SrMg4Y3 intermetallic (P4/mmm), Ag_Mg, 1 in every 16 substituted / MS0 / density of states within about 0.4 eV of the Fermi energy: 0.883 states/eV per atom
stannite copper cadmium tin selenide (I-42m), N_Se, 1 in every 16 substituted / PBEsol / ΔE_sub: 2.1 eV
tellurium dioxide (Ima2), S_O (site 2 of 3), 1 in every 32 substituted / MACE-MPA-0 (machine-learned potential) / ΔE_sub: 2.9 eV
copper aluminum selenide (CuAl2Se4) (P-42m), P_Se, 1 in every 16 substituted / HSE06 / density of states within about 0.4 eV of the Fermi energy: 0.308 states/eV per atom
PdAuCuSn2 (P3m1) / N12 / density of states within about 0.2 eV of the Fermi energy: 0.330 states/eV per atom
mercury zinc sulfide (Hg3ZnS4) (Cm), (010) facet, 6.1 Å thick / HSE06 / calculated minimum direct band gap: 2.034 eV
Pd2Au4In5Sn3 intermetallic (P1) / r²SCAN / density of states within about 0.4 eV of the Fermi energy: 0.342 states/eV per atom
MgCd2SSe2 (Imm2), Sb_Se, 1 in every 10 substituted / HSE06 / calculated largest spacing between adjacent energy levels near the Fermi level: 0.860 eV / calculated gap between the highest occupied and lowest unoccupied levels: 0.860 eV / total magnetization of the cell: 1 Bohr magnetons / highest spin moment of any atom: 0.318 Bohr magnetons
lead tin telluride (Pb4SnTe5) (Immm), (100) facet, 9.1 Å thick / HSE03 / calculated minimum direct band gap: 1.107 eV [measured: Pb0.8Sn0.2Te (alloy, Fm-3m): band gap 0.21 eV (300 K, p-type, electrolyte contact, near-surface region, capacitance-voltage extrapolation)]
molybdenum antimonide (Mo2Sb3) (C2/m), Bi_Sb (site 3 of 3), 1 in every 18 substituted / optB88-vdW (remark: doubtful: the average over energy may be far from the value at the Fermi level itself, and can even change the other way) / density of states within about 0.4 eV of the Fermi energy: 0.493 states/eV per atom
NiTi2O5 (Cmcm), (001) surface, 14.8 Å film / LDA+U / conduction band minimum below the vacuum level: 3.3 eV
Co2NiAl intermetallic (I-4m2), (100) facet, 9.1 Å thick / HSE06 (remark: doubtful: it includes the strain energy of another functional's geometry) / surface energy per unit area: 1.7 J/m^2
indium aluminum selenide (InAlSe2) (I4/mcm), (100) facet, 4.1 Å thick / PBEsol / E_vac − E_VBM: 5.3 eV
In2GaP2As(100) surface (I-4m2), 6.1 Å thick / HSE06 / average distance from each atom to its closest neighbor: 2.481 angstrom / film thickness (nucleus to nucleus): 4.810 angstrom / min. internuclear distance: 2.367 angstrom
HfAg8 intermetallic (I4/mmm) / PBEsol / density of states within about 0.4 eV of the Fermi energy: 0.524 states/eV per atom
ThSb (Pm-3m), (110) surface, 13.5 Å film / HSE06 / calculated band gap Eg: 0.0 eV
tantalum niobium oxide (TaNbO5) (Cc) / B3LYP / calculated largest spacing between adjacent energy levels near the Fermi level: 4.745 eV / calculated gap between the highest occupied and lowest unoccupied levels: 4.745 eV
manganese titanium vanadium selenide (MnTiVSe4) (P1), Cd_Ti, 1 in every 4 substituted / SCAN+rVV10 (remark: doubtful: it includes the strain energy of another functional's geometry) / ΔE_sub: 3.1 eV
MnPd6Ni intermetallic (P4/mmm) / vdW-DF-cx / density of states within about 0.4 eV of the Fermi energy: 1.337 states/eV per atom / near-EF spin polarization: -20.68 % / highest spin moment of any atom: 3.865 Bohr magnetons
silver aluminate (Pna21) / r2SCAN+rVV10 / calculated largest spacing between adjacent energy levels near the Fermi level: 1.241 eV / calculated gap between the highest occupied and lowest unoccupied levels: 1.241 eV [measured: band gap 2.8 eV (powder)]
Nb2AsP(010) surface (Imm2), 5.1 Å thick / PBEsol / surface energy per unit area: 2.7 J/m^2
LaPt4Zn2Al (R-3m), (10-10) surface, 4.9 Å film / HSE06 / work function φ: 3.7 eV
Ca2Pd2Ag intermetallic (Immm), (100) facet, 6.7 Å thick / MACE-MPA-0 (machine-learned potential) / surface energy per unit area: 0.8 J/m^2
RhCo intermetallic (P4/mmm), (101) facet, 10.5 Å thick / HSE06 (remark: doubtful: the run may have ended in a false, metastable or unconverged electronic or spin state) / work function φ: 4.7 eV
Mn2SnS4 (Cmmm), Br substituting for S (5-fold site), 1 in 16 / r2SCAN+rVV10 (remark: doubtful: it includes the strain energy of another functional's geometry) / ΔE_sub: 0.3 eV
indium gallium aluminum antimonide (InGa2AlSb4) (Amm2), neutral Vac_Sb (next to 1 Al, 2 Ga and 1 In), 32 atoms per supercell, pure elements as reference / PBEsol / E_f: 2.2 eV
WPd4 (I4/m) / MACE-MPA-0 (machine-learned potential) / elastic stiffness c44: 125.8 GPa / Voigt-Reuss-Hill Poisson ratio ν_VRH: 0.324 / longitudinal sound speed in the polycrystalline material: 4.956 km/s / transverse wave speed cT in a polycrystalline solid: 2.530 km/s / ΘD (elastic): 340.3 K
BaMg9Al3 (C2/m), Zn substituting for Mg (10-fold site), 1 in 36 / r²SCAN / density of states within about 0.4 eV of the Fermi energy: 0.386 states/eV per atom
RbNbAsO5Cl (P4/nmm) / HSE06 / cell volume per atom: 20 Å³/atom
silver indium telluride (I-42d), Bi_In, 1 in every 10 substituted / vdW-DF (remark: doubtful: it includes the strain energy of another functional's geometry) / ΔE_sub: 0.9 eV
ZrTiSn intermetallic (P-62m) / PBEsol / density of states within about 0.2 eV of the Fermi energy: 0.637 states/eV per atom / Hill-averaged shear modulus GH: 57.06 GPa / polycrystalline Young's modulus (Hill): 147.9 GPa / elastic stiffness c11: 197.9 GPa / elastic stiffness c12: 82.20 GPa / elastic stiffness c13: 97.58 GPa
Pt2In3Ga intermetallic (Pn-3m) / r²SCAN (remark: doubtful) / density of states within about 0.4 eV of the Fermi energy: 0.332 states/eV per atom